{"compound": "ordered CaHf₀.₇₅Ti₀.₂₅O₃", "space_group": "R-3", "system": "ion: Cu, by: interstitial, directions: 1", "method": "r²SCAN (on a learned potential's structures, which DFT didn't relax again where its forces were small, with any size correction from that potential's own relaxations)", "copper interstitial migration energy along the most favorable pathway [eV]": 1.98}
{"compound": "CaNi₄Zn₉", "space_group": "I4/mcm", "method": "r2SCAN", "B0 [GPa]": 111}
{"compound": "NaGaSnP₂", "space_group": "R3m", "method": "r²SCAN+rVV10", "B0 [GPa]": 46}
{"compound": "HfRu₈Si₇", "space_group": "Pm-3m", "method": "r2SCAN", "shear modulus [GPa]": 105, "modulus of elasticity in tension [GPa]": 278}
{"compound": "Fe₃Se₄ (triiron tetraselenide)", "space_group": "C2/m", "system": "(101) surface", "method": "r2SCAN", "γ_surf [J/m²]": 0.1}
{"compound": "CsGaOF2", "space_group": "Pbcm", "method": "r2SCAN", "density [g cm⁻³]": 4.40, "decomposition energy ΔEd (compound minus competing phases) [meV atom⁻¹]": 91, "atomisation energy per atom [eV per atom]": 4.26}
{"compound": "KH2S3", "space_group": "P-1", "method": "r2SCAN", "V/N [Å3/atom]": 22}
{"compound": "(001) Mo₄PdAuN₂ surface", "space_group": "P2/m", "method": "the study of adsorption in HSE06 (starting from r²SCAN's structures)", "hydrogen adsorption energy calculated with the HSE06 hybrid functional [eV]": -0.24}
{"compound": "ordered AlSb₀.₅P₀.₅", "space_group": "I-42d", "system": "point defect Hᵢ", "method": "r²SCAN, against HSE06's band edges", "donor ionisation energy (EC − ED) [eV]": 1.01, "energy of the defect's acceptor level (E_VBM = 0) [eV]": 0.80, "deepest defect level measured from the nearest band edge [eV]": 0.80, "formation energy of interstitial H⁺ with the Fermi level at the valence band maximum [eV]": 1.03}
{"compound": "Tm₃Bi₁₃O₂₄", "space_group": "P1", "method": "PET-OMat corrected by r²SCAN, by classical dynamics", "remark": "from a line fitted to a curved Arrhenius plot", "Arrhenius activation energy of oxygen diffusivity with 2% of oxygen sites unoccupied from MD simulations using a DFT-corrected machine-learning potential [eV]": 0.63}
{"compound": "Sc₃CO₂", "space_group": "Fddd", "method": "r2SCAN", "density [g cm⁻³]": 4.28, "decomposition energy ΔEd (compound minus competing phases) [meV atom⁻¹]": -28, "atomisation energy per atom [eV per atom]": 6.79, "N(EF) [per eV per atom]": 0.23}
{"compound": "BaY2MgAl2Hf2O12", "space_group": "I-42d", "method": "an estimate of Ce³⁺'s light (r²SCAN+U ΔSCF and a learned potential's force constants)", "estimated Ce³⁺ Stokes shift [eV]": 0.30, "estimated bandwidth of each component of the Ce³⁺ emission doublet at room temperature [meV]": 230}
{"compound": "PaHf2O2N3", "space_group": "Cmcm", "system": "Al on Hf's site", "method": "r²SCAN, against HSE06's band edges", "donor ionisation energy (EC − ED) [eV]": 2.49, "ionisation energy EA of the aluminum acceptor measured from the valence-band edge [eV]": 0.99, "deepest defect level measured from the nearest band edge [eV]": 0.99}
{"compound": "KNaMgSnSe4", "space_group": "I-4", "method": "HSE06", "calculated band-gap energy [eV]": 2.9}
{"compound": "Cu₃Sb (copper(I) antimonide)", "space_group": "P6₃/mmc", "method": "r2SCAN", "V/N [Å3/atom]": 15}
{"compound": "ZnSiN₂ (zinc silicon nitride)", "space_group": "I-42d", "method": "r²SCAN+rVV10", "density [g cm⁻³]": 4.95, "decomposition energy ΔEd (compound minus competing phases) [meV atom⁻¹]": 6, "atomisation energy per atom [eV per atom]": 5.03}